ZnPt<sub>2</sub>Co (space group P4mm); SevenNet-0 (machine-learned potential); volume 14 Å³/atom
Sn<sub>3</sub>GeS<sub>4</sub>Se<sub>4</sub> (space group P2/m); rev-vdW-DF2; hole mass (harmonic mean over directions) 1.075 m_e
YNaK<sub>2</sub>Cl<sub>6</sub> (space group R-3), biaxially strained by -1.5% in the (0001) plane; r2SCAN; median energy of the optical transitions 10.22 eV; energy relative to the unstrained cell 1.826 meV/atom; mean in-plane stress, positive in tension -0.588 GPa
Al<sub>2</sub>Ni<sub>2</sub>PdCu (space group Amm2); PBEsol; density of states within about 0.2 eV of the Fermi level 0.461 states/eV per atom
Ge3Cl8 (space group F-43c), at 6 GPa; GW (G₀W₀@PBE); calculated band gap 6.0 eV
Nb<sub>5</sub>W<sub>4</sub> (space group P-3m1); r2SCAN; density of states within about 0.2 eV of the Fermi level 0.715 states/eV per atom
monoclinic tungsten trioxide (space group P2<sub>1</sub>/c); PBEsol; lattice constant a 7.638 Å; lattice constant b 7.504 Å; lattice constant c 10.78 Å; density 7.033 g/cm³; mean distance to the nearest neighbour 1.797 Å; β of the conventional cell 134.9 °; vs observed: a = 7.297, b = 7.528, c = 7.68 Å (monoclinic, powder, P21/n setting, XRD Rietveld refinement, on the paper's own axes), density = 7.16 g/cm³ (specific gravity)
Ga3In4As4Sb3 (space group R3m), +2% biaxial strain in the (0001) plane, other dimensions held; MACE-MPA-0 (machine-learned potential); energy relative to the unstrained cell 8.311 meV/atom; mean in-plane stress, positive in tension 2.146 GPa
InAl2P2Sb (space group Imm2); PET-OMAD-S (machine-learned potential); elastic Debye temperature 311.4 K
Ti3In (space group P4/mmm); r2SCAN; calculated band gap 0.0 eV
Pb<sub>5</sub>GeSn<sub>4</sub> (space group R3m); mTASK; density of states within about 0.2 eV of the Fermi level 0.151 states/eV per atom
Al<sub>6</sub>MnGe<sub>2</sub> (space group P-62m), constrained to the MnAl<sub>6</sub>Si<sub>2</sub> lattice; LDA; density of states within about 0.2 eV of the Fermi level 0.344 states/eV per atom
germanium ditelluride (space group Pa-3), constrained to the PbTe<sub>2</sub> lattice; MN12-SX; calculated band gap 1.1 eV; vs observed: GeTe2 (phase not stated): optical gap = 0.84 eV (film, annealed at 60 °C, partly crystallised, Tauc plot)
calcium metaborate (space group Cccm); PBEsol; volume 10 Å³/atom; vs observed: CaB2O4 (Pccn): volume = 10.35 Å³/atom (diffraction)
MgPbSrH<sub>6</sub> (space group P3m1), [0001]–[1-100] shear strain: +1.2%; TM; median energy of the optical transitions 4.478 eV
TaNbInSi (space group P-3m1); PBEsol; lowest optical phonon at the zone centre (negative if imaginary) 73.65 cm⁻¹
LiPtBa<sub>4</sub> (space group C2/m); PET-OMat-S (machine-learned potential); shear modulus (Hill average) 4.31 GPa; Young's modulus (Hill average) 11.13 GPa; Poisson's ratio (Hill average) 0.290; longitudinal speed of sound in a polycrystal 1.897 km/s; transverse speed of sound in a polycrystal 1.031 km/s; elastic Debye temperature 92.20 K
FeCuBr<sub>2</sub>I<sub>2</sub> (space group P1), biaxially strained by +1% in the (010) plane; HSE06; lattice constant a 6.373 Å; lattice constant b 6.331 Å; lattice constant c 7.021 Å; density 3.938 g/cm³; mean distance to the nearest neighbour 2.452 Å; shortest distance from Br to its first shell of neighbours 2.363 Å
C5H8NO3PS (space group P21/c), at 1.5 GPa; TASK (remark: doubtful); hole mass (harmonic mean over directions) 4.521 m_e
Pt<sub>3</sub>Mo (space group Pm-3m); r2SCAN; net magnetic moment 0.5 μB/atom
Al<sub>3</sub>Ga<sub>4</sub>SbAs<sub>6</sub> (space group R3m); PBEsol; volume 24 Å³/atom
Ti3NbRu3Co (space group P4mm); PBEsol; elastic constant C44 82.24 GPa; Poisson's ratio (Hill average) 0.323; longitudinal speed of sound in a polycrystal 6.232 km/s; transverse speed of sound in a polycrystal 3.189 km/s; elastic Debye temperature 440.0 K
VBaAsO<sub>6</sub> (space group P312); PBEsol; mean electron effective mass 0.95 m_e
Zr3Fe2Cu (space group Cmmm); PET-OMat-S (machine-learned potential); volume 16 Å³/atom
LaKP (space group Imm2), at a pressure of 6 GPa; PBEsol; density of states within about 0.2 eV of the Fermi level 0.580 states/eV per atom
Cu<sub>6</sub>Ni (space group C2/m), +1.5% [010] uniaxial strain; PBEsol; density of states within about 0.2 eV of the Fermi level 0.429 states/eV per atom; energy relative to the unstrained cell 1.125 meV/atom; uniaxial stress, positive in tension 2.041 GPa
Cu<sub>3</sub>Lu<sub>3</sub>SeS<sub>5</sub> (space group P31m), [1-100]–[11-20] shear strain: +3%; r2SCAN+D4; calculated smallest direct gap 2.146 eV
ZrHf<sub>3</sub>S<sub>2</sub>Se<sub>6</sub> (space group P3m1); r2SCAN+D3(BJ); mean electron effective mass 0.65 m_e
V<sub>2</sub>Sc (space group P6/mmm), biaxially strained by +3% in the (0001) plane; r2SCAN; volume 17 Å³/atom
TiMnIrPd (space group P42/mmc); r2SCAN; volume 15 Å³/atom
Mo<sub>4</sub>Ti<sub>3</sub> (space group I4/mmm), at a pressure of 10 GPa; HSE06; volume 15 Å³/atom
Sc<sub>5</sub>Ge<sub>3</sub> (space group P6<sub>3</sub>/mcm), biaxially strained by -3% in the (0001) plane; r2SCAN (remark: doubtful: the average over energy may be far from the value at the Fermi level itself, and can even change the other way); density of states within about 0.4 eV of the Fermi level 0.529 states/eV per atom